{"formula": "trigonal NaInTiF6", "sg": "P312, No. 149", "xc": "PET-OMat-S (machine-learned potential)", "elastic constant C44 [GPa]": 8.02, "Poisson's ratio (Hill average)": 0.332, "longitudinal speed of sound in a polycrystal [km/s]": 3.277, "transverse speed of sound in a polycrystal [km/s]": 1.643, "elastic Debye temperature [K]": 209.1}
{"formula": "La2Co4GeSb3", "sg": "P-4m2", "xc": "SevenNet-0 (machine-learned potential)", "elastic constant C44 [GPa]": 31.78, "Poisson's ratio (Hill average)": 0.382, "longitudinal speed of sound in a polycrystal [km/s]": 4.295, "transverse speed of sound in a polycrystal [km/s]": 1.879, "elastic Debye temperature [K]": 235.5}
{"formula": "tetragonal Co3Pt2Pd5", "sg": "P4/mmm, No. 123", "xc": "EAM (force field)", "elastic constant C44 [GPa]": 94.27, "Poisson's ratio (Hill average)": 0.366, "longitudinal speed of sound in a polycrystal [km/s]": 4.879, "transverse speed of sound in a polycrystal [km/s]": 2.244, "elastic Debye temperature [K]": 313.9}
{"formula": "hexagonal Ti2CoAl3", "sg": "P63/mmc, No. 194", "xc": "PET-OMat-S (machine-learned potential)", "elastic constant C44 [GPa]": 99.17, "Poisson's ratio (Hill average)": 0.217, "longitudinal speed of sound in a polycrystal [km/s]": 7.407, "transverse speed of sound in a polycrystal [km/s]": 4.453, "elastic Debye temperature [K]": 596.0}
{"formula": "cubic LiMgPtPb", "sg": "F-43m, No. 216", "xc": "DFT (r2SCAN)", "elastic constant C44 [GPa]": 52.47, "Poisson's ratio (Hill average)": 0.334, "longitudinal speed of sound in a polycrystal [km/s]": 3.477, "transverse speed of sound in a polycrystal [km/s]": 1.735, "elastic Debye temperature [K]": 221.7}
{"formula": "tetragonal Sc5Pt4Li", "sg": "P4/mmm, No. 123", "xc": "MACE-MPA-0 (machine-learned potential)", "elastic constant C44 [GPa]": 42.61, "Poisson's ratio (Hill average)": 0.319, "longitudinal speed of sound in a polycrystal [km/s]": 3.807, "transverse speed of sound in a polycrystal [km/s]": 1.963, "elastic Debye temperature [K]": 248.5}
{"formula": "tetragonal Ni4Au3", "sg": "I4/mmm, No. 139", "xc": "DFT (r2SCAN)", "remark": "doubtful", "elastic constant C44 [GPa]": 58.15, "Poisson's ratio (Hill average)": 0.390, "longitudinal speed of sound in a polycrystal [km/s]": 3.992, "transverse speed of sound in a polycrystal [km/s]": 1.697, "elastic Debye temperature [K]": 239.3}
{"formula": "Sr2PtCd", "sg": "R3m", "xc": "PET-MAD-S 1.6 (machine-learned potential)", "elastic constant C44 [GPa]": 13.91, "Poisson's ratio (Hill average)": 0.348, "longitudinal speed of sound in a polycrystal [km/s]": 3.026, "transverse speed of sound in a polycrystal [km/s]": 1.460, "elastic Debye temperature [K]": 147.5}
{"formula": "rhombohedral Ca2ReRh3", "sg": "R-3m, No. 166", "xc": "SevenNet-0 (machine-learned potential)", "elastic constant C44 [GPa]": 24.08, "highest zone-centre vibration of the computed cell [cm⁻¹]": 202.9, "Poisson's ratio (Hill average)": 0.401, "longitudinal speed of sound in a polycrystal [km/s]": 4.452, "transverse speed of sound in a polycrystal [km/s]": 1.809, "elastic Debye temperature [K]": 230.3}
{"formula": "rhombohedral Au2AlInO4", "sg": "R-3m, No. 166", "case": "in the unit cell of Au2AlGaO4", "xc": "PET-OMat-S (machine-learned potential)", "elastic constant C44 [GPa]": 10.72, "Poisson's ratio (Hill average)": 0.406}
{"formula": "tetragonal Nb4CrMoB4", "sg": "P4/m, No. 83", "xc": "MACE-MPA-0 (machine-learned potential)", "elastic constant C44 [GPa]": 190.7, "Poisson's ratio (Hill average)": 0.262, "longitudinal speed of sound in a polycrystal [km/s]": 8.174, "transverse speed of sound in a polycrystal [km/s]": 4.645, "elastic Debye temperature [K]": 673.1}
{"formula": "tetragonal In5P2As3", "sg": "I-4m2, No. 119", "xc": "PET-OMat-S (machine-learned potential)", "elastic constant C44 [GPa]": 36.87, "Poisson's ratio (Hill average)": 0.271, "Vickers hardness (empirical estimate) [GPa]": 4.237, "longitudinal speed of sound in a polycrystal [km/s]": 4.209, "transverse speed of sound in a polycrystal [km/s]": 2.358, "elastic Debye temperature [K]": 256.4}
{"formula": "CoPtNi6", "sg": "P-6m2", "xc": "PET-OMat-S (machine-learned potential)", "elastic constant C44 [GPa]": 57.74, "Poisson's ratio (Hill average)": 0.329, "longitudinal speed of sound in a polycrystal [km/s]": 5.309, "transverse speed of sound in a polycrystal [km/s]": 2.680, "elastic Debye temperature [K]": 396.0}
{"formula": "tetragonal BaLi4GeSi2", "sg": "P4/mmm, No. 123", "xc": "SevenNet-0 (machine-learned potential)", "remark": "doubtful: it relaxed to a cell whose proportions differ from the given one's by over 8%", "elastic constant C44 [GPa]": 4.84, "Poisson's ratio (Hill average)": 0.311, "longitudinal speed of sound in a polycrystal [km/s]": 3.708, "transverse speed of sound in a polycrystal [km/s]": 1.943, "elastic Debye temperature [K]": 232.5}
{"formula": "tetragonal RuIn3", "sg": "P42/mnm, No. 136", "xc": "SevenNet-0 (machine-learned potential)", "elastic constant C44 [GPa]": 15.00, "Poisson's ratio (Hill average)": 0.401, "longitudinal speed of sound in a polycrystal [km/s]": 3.396, "transverse speed of sound in a polycrystal [km/s]": 1.381, "elastic Debye temperature [K]": 163.2, "observed": "Debye temperature = 258 K (single crystal, calorimetric, specific heat)"}
{"formula": "NbMn3Pd12", "sg": "P4/mmm", "xc": "SevenNet-0 (machine-learned potential)", "elastic constant C44 [GPa]": 59.52, "Poisson's ratio (Hill average)": 0.355, "longitudinal speed of sound in a polycrystal [km/s]": 4.114, "transverse speed of sound in a polycrystal [km/s]": 1.949, "elastic Debye temperature [K]": 262.2}
{"formula": "In3AlAs2Sb2", "sg": "P3m1", "xc": "PET-OMAD-S (machine-learned potential)", "elastic constant C44 [GPa]": 19.90, "Poisson's ratio (Hill average)": 0.306, "Vickers hardness (empirical estimate) [GPa]": 3.257, "longitudinal speed of sound in a polycrystal [km/s]": 3.809, "transverse speed of sound in a polycrystal [km/s]": 2.014, "elastic Debye temperature [K]": 216.1}
{"formula": "tetragonal TaNi6Ge", "sg": "P4/mmm, No. 123", "xc": "PET-OMat-S (machine-learned potential)", "elastic constant C44 [GPa]": 101.8, "Poisson's ratio (Hill average)": 0.313, "longitudinal speed of sound in a polycrystal [km/s]": 5.376, "transverse speed of sound in a polycrystal [km/s]": 2.806, "elastic Debye temperature [K]": 409.7}
{"formula": "tetragonal Ni4SnSb", "sg": "P4mm, No. 99", "xc": "SevenNet-l3i5 (machine-learned potential)", "elastic constant C44 [GPa]": 19.92, "Poisson's ratio (Hill average)": 0.399, "longitudinal speed of sound in a polycrystal [km/s]": 4.306, "transverse speed of sound in a polycrystal [km/s]": 1.768, "elastic Debye temperature [K]": 243.6}
{"formula": "rhombohedral Li3AgCl4", "sg": "R3m, No. 160", "xc": "PET-MAD-S 1.6+D3(BJ) (machine-learned potential)", "elastic constant C44 [GPa]": 4.41, "Poisson's ratio (Hill average)": 0.397, "longitudinal speed of sound in a polycrystal [km/s]": 3.679, "transverse speed of sound in a polycrystal [km/s]": 1.518, "elastic Debye temperature [K]": 184.4}
{"formula": "tetragonal Ti7Cu", "sg": "I4/mmm, No. 139", "xc": "PET-OMat-S (machine-learned potential)", "elastic constant C44 [GPa]": 43.44, "Poisson's ratio (Hill average)": 0.387, "longitudinal speed of sound in a polycrystal [km/s]": 5.237, "transverse speed of sound in a polycrystal [km/s]": 2.249, "elastic Debye temperature [K]": 297.1}
{"formula": "cubic Cs2NaBiBr6", "sg": "Fm-3m, No. 225", "xc": "DFT (PBEsol)", "elastic constant C44 [GPa]": 5.53, "Poisson's ratio (Hill average)": 0.290, "longitudinal speed of sound in a polycrystal [km/s]": 2.512, "transverse speed of sound in a polycrystal [km/s]": 1.367, "elastic Debye temperature [K]": 136.6}
{"formula": "tetragonal MgCdTe2", "sg": "P-4m2, No. 115", "xc": "MACE-MPA-0 (machine-learned potential)", "elastic constant C44 [GPa]": 16.98, "Poisson's ratio (Hill average)": 0.338, "longitudinal speed of sound in a polycrystal [km/s]": 3.276, "transverse speed of sound in a polycrystal [km/s]": 1.619, "elastic Debye temperature [K]": 164.4}
{"formula": "trigonal CsTlSnF6", "sg": "P312, No. 149", "xc": "SevenNet-l3i5 (machine-learned potential)", "elastic constant C44 [GPa]": 6.36, "Poisson's ratio (Hill average)": 0.356, "longitudinal speed of sound in a polycrystal [km/s]": 2.271, "transverse speed of sound in a polycrystal [km/s]": 1.073, "elastic Debye temperature [K]": 123.6}